DFT results

TlNbO$_3$ (Pbcm); PBEsol+U; effective mass of electrons 1.19 m₀
Al$_3$As$_3$N$_8$ (Pm); GGA-PBEsol; effective mass of electrons 0.33 m₀
Ba$_3$SrO$_4$ (Pm$\bar{3}$m), +3% uniaxial strain along [001]; GGA-PBE; effective mass of electrons 0.52 m₀
Sr$_3$MgPtO$_6$ (R$\bar{3}$c), +1.6% uniaxial strain along [1-100]; mBJ (remark: doubtful); effective mass of electrons 5.14 m₀
BaSrHfTiO$_6$ (Pmmm), +2% biaxial strain in the (100) plane; r²SCAN; effective mass of electrons 0.75 m₀
AlNO4 (P3121), +3% shear strain between [0001] and [1-100]; GGA-PBEsol; effective mass of electrons 0.55 m₀
rhombohedral CsGeI$_3$, +1% biaxial strain in the (11-20) plane, other dimensions held; GGA-PBEsol; effective mass of electrons 0.23 m₀
Ga8P5As3 (Pm); revPBE; effective mass of electrons 0.07 m₀
cuprite (Cu$_2$O); LDA; effective mass of electrons 0.97 m₀ [experimental value: electron mass 1 m_e (cuprite, single crystal, 1.2 K, magneto-absorption up to 32 T with exciton level fit)]
B$_2$NP (R3m); r²SCAN; effective mass of electrons 0.40 m₀
W$_4$SSe$_6$Te (Cm), -2.25% biaxial strain in the (100) plane; GFN1-xTB (tight binding) (remark: doubtful); effective mass of electrons 0.48 m₀
1T-HfS$_2$ (P$\bar{3}$m1), +3% biaxial strain in the (0001) plane, other dimensions held; LDA; effective mass of electrons 0.68 m₀
InAl2GaO6 (R3), +2% biaxial strain in the (0001) plane; PBE+D3; effective mass of electrons 0.28 m₀
InAlO$_3$ (R$\bar{3}$c); GGA-PBEsol; effective mass of electrons 0.28 m₀
SnSi2 (Imm2), +3.38% shear strain between [010] and [001]; r²SCAN (remark: doubtful: the k-points may have missed a band edge, or a crossing of bands); effective mass of electrons 0.23 m₀
GaAl$_3$P$_3$As (Cm), +1% biaxial strain in the (001) plane; GGA-PBE; effective mass of electrons 0.40 m₀
ScGaAl$_2$O$_6$ (Cm); RPBE; effective mass of electrons 0.47 m₀
BiSeCl (Pnma), +3.38% shear strain between [010] and [001]; GGA-PBE; effective mass of electrons 0.33 m₀
K$_6$ZnS$_4$ (P6$_3$mc), +1.5% uniaxial strain along [11-20], other dimensions held; LDA; effective mass of electrons 0.33 m₀
Si$_2$CO$_6$ (C222); r2SCAN+D3(BJ)-ATM; effective mass of electrons 0.54 m₀
MgZn$_4$O$_5$ (C2/m), -1.5% biaxial strain in the (001) plane, other dimensions held; r²SCAN; effective mass of electrons 0.26 m₀
Cs$_2$ZnSeSO$_6$ (R$\bar{3}$m), R-3m order with 100% unlike pairs; PBE+D3(BJ); effective mass of electrons 0.54 m₀
SiGe$_3$O$_8$ (C2); GGA-PBEsol; effective mass of electrons 0.50 m₀
CdS (P6$_3$mc); r²SCAN; effective mass of electrons 0.15 m₀ [experimental value: CdS (phase not stated): electron mass 0.21 m_e (weighted average over directions)]